Simulation summary

Cd4SnSiO8 (space group P2/m, monoclinic) / PBE+D3 / volume: 12.1 Å^3/atom
SnSi3 (space group P3m1, trigonal) / DFT (PBEsol) / volume: 23.3 Å^3/atom
Mg2Zn2S3Se(11-20) surface (space group P3m1, trigonal), film thickness 7.9 Å / PBE0@PBE / theoretical E_g: 4.46 eV
CsCl-type LiAg(110) surface (space group Pm-3m, cubic), film thickness 6.7 Å / DFT (PBE) / workfunction: 3.63 eV
PtCu2(001) surface (space group P2_1/m, monoclinic), film thickness 12.8 Å / EAM (force field) / specific surface energy: 2.57 J/m^2
Ta2W2Mo(010) surface (space group Cm, monoclinic), film thickness 4.5 Å / WC / workfunction: 4.65 eV
GaSc3N4 (space group P-43m, cubic), neutral Sc vacancy defect (VSc), 32-atom supercell, referenced to the pure elements / DFT (PBEsol) / formation energy: 9.53 eV
SrCa3Al6O13 (space group R3m, rhombohedral) / DFT (PBEsol) / heat of formation: -3.06 eV/atom
HfSiO4 (space group Pmn21), (100) surface, 8.9 Å film / DFT (r2SCAN) / conduction band minimum below the vacuum level: 2.24 eV
SnGe (space group P63mc), (10-10) surface, 3.7 Å film, hydrogen-capped / DFT (PBE) / ionization potential (IP): 4.89 eV
A15 Nb3Ge (space group Pm-3n), Bi substituting for Ge, 12.5% Bi / RPBE (remark: doubtful) / near-Fermi-level density of states (DOS, window half-width ≈ 0.4 eV): 0.969 states/eV per atom
GaVC2 (space group R3m), neutral C vacancy (next to 1 Ga and 3 V), 28-atom cell / PBE+rVV10L / M_tot per cell: 1.965 μ_B / largest single-site spin moment (m_max): 0.388 μ_B
iridarsenite (iridium diarsenide), (001)-oriented surface, film thickness 5.7 Å / DFT (PBEsol) / mean nearest-neighbor separation: 2.366 Å / film thickness (nucleus to nucleus): 3.491 Å / shortest interatomic contact: 2.340 Å
MgCdZn4O6 (space group P1, triclinic), N replacing O (NO) (site 2 of 6), substitution level 1/12 / DFT (PBEsol) (remark: doubtful: the moment doesn't fit the electron count, so bands are partly filled on this k-mesh) / M_tot per cell: 0.877 μ_B / largest single-site spin moment (m_max): 0.290 μ_B
PdSn4 (space group Ccce, orthorhombic) / DFT (PBEsol) / heat of formation: -0.30 eV/atom [measured: formation enthalpy -135 kJ/mol]
Ga6PAs3Sb2 (space group P1, triclinic), neutral Ga-on-As antisite (GaAs) (site 3 of 3), 24-atom supercell, referenced to the pure elements / PBEsol+D3(BJ) (remark: doubtful) / formation energy: 1.25 eV
Li2NbBiO6 (space group R3, rhombohedral), Ti replacing Bi (TiBi), substitution level 1/4 / MACE-MPA-0 (machine-learned potential) / ΔE_sub: -6.32 eV
half-Heusler ZrCoSb (space group F-43m), neutral Sb-on-Co antisite, 24-atom cell / DFT (PBEsol) (remark: doubtful: the moment doesn't fit the electron count, so bands are partly filled on this k-mesh) / M_tot per cell: 0.668 μ_B / largest single-site spin moment (m_max): 0.055 μ_B
CsGaS2-mC16 (space group C2/c, monoclinic), neutral S vacancy defect (VS), 32-atom supercell, referenced to the pure elements / PET-OMat-S+D3(BJ) (machine-learned potential) / formation energy: 2.57 eV
wurtzite GaN (space group P63mc), (10-10) surface, 8.4 Å film / r²SCAN+rVV10 / ionization potential (IP): 5.91 eV [measured: GaN (P63mc): ionisation energy 7.5 eV (p-type; sum of electron affinity and band gap)]
epsilon-Cu3Sn (space group Pmmn), (100) surface, 4.3 Å film / DFT (PBEsol) / workfunction: 4.67 eV
griceite (lithium fluoride), O replacing F (OF), substitution level 1/27 / DFT (PBEsol) / M_tot per cell: 1 μ_B / largest single-site spin moment (m_max): 0.727 μ_B
BaCd2Sb2 (space group P-3m1), (11-20) surface, 7.3 Å film / DFT (PBE) / conduction band minimum below the vacuum level: 3.31 eV
YInScAlN4 (space group P2/m, monoclinic) / r²SCAN0 (remark: doubtful: it includes the strain energy of another functional's geometry) / mixing energy relative to Y2ScAlN4 and In2ScAlN4 in the P2/m structure: -37.66 meV atom⁻¹